First-principles data

| compound | space group | case | theory | remark | calculated Eg^dir [eV] | lab value |
|---|---|---|---|---|---|---|
| m-hafnium oxide | - | (010)-oriented surface, 7.7 Å thick film | HSE06@PBE | - | 3.350 | bulk HfO2 (monoclinic, P21/c): smallest direct gap = 5.61 eV (powder, 300 K, diffuse reflectance) |
| hexagonal yttrium oxide | P3̄m1 | (0001)-oriented surface, 11.6 Å thick film | PBEsol | - | 4.273 | bulk Y2O3 (Ia-3): band gap = 5.6 eV (approximate) |
| ilmenite-type magnesium metastannate | R3̄ | (0001)-oriented surface, 19.0 Å thick film | HSE06@PBE | - | 4.403 | - |
| monoclinic AuGaO₃ | Cc | (010)-oriented surface, 6.3 Å thick film | PBEsol | - | 1.647 | - |
| orthorhombic titanium dioxide | Pnma | (001)-oriented surface, 9.0 Å thick film | TPSS | - | 2.946 | bulk TiO2 (anatase, I41/amd): smallest direct gap = 3.5 eV |
| MgPbO3 | R3c | (11-20) surface, 8.1 Å film | LDA | - | 0.689 | - |
| corundum-type gallium oxide | - | (0001)-oriented surface, 9.1 Å thick film | HSE06@PBE | - | 4.326 | bulk Ga2O3 (corundum, R-3c): smallest direct gap = 5.32 eV |
| monoclinic HZO | P2₁ | - | HSE06@PBE | - | 6.248 | - |
| tetragonal InGa₂Sb₃ | I4̄m2 | - | r²SCAN | doubtful: the gap is so narrow that the bands may be crossed or inverted | 0.109 | - |
| orthorhombic indium(I) chloride | Cmcm | (001)-oriented surface, 6.8 Å thick film | PBEsol | - | 2.132 | - |
| chalcopyrite CuInS2 | I-42d | (110) surface, 7.9 Å film | PBE+D3 | - | 0.678 | bulk CuInS2 (chalcopyrite, I-42d): band gap = 1.53 eV (300 K) |
| Ba2ZnO3 | C2/c | (001) surface, 18.7 Å film | HSE06@PBE | - | 4.002 | - |
| zircon-type lutetium phosphate | I4₁/amd | - | HSE06@PBE | - | 8.028 | band gap = 8.3 eV |
| rhombohedral Zn₂PI | R3m | - | r2SCAN+D3(BJ) | - | 1.302 | - |
| 1T-hafnium diselenide | P3̄m1 | - | HSE06@PBE | - | 2.284 | smallest direct gap = 2.02 eV (1T, reflectivity) |
| rhombohedral Pb₂SeTe | R3̄m | (112̄0)-oriented surface, 4.4 Å thick film | revTPSS | - | 1.465 | bulk PbSe0.5Te0.5 (alloy, Fm-3m): band gap = 0.3 eV (300 K, optical gap) |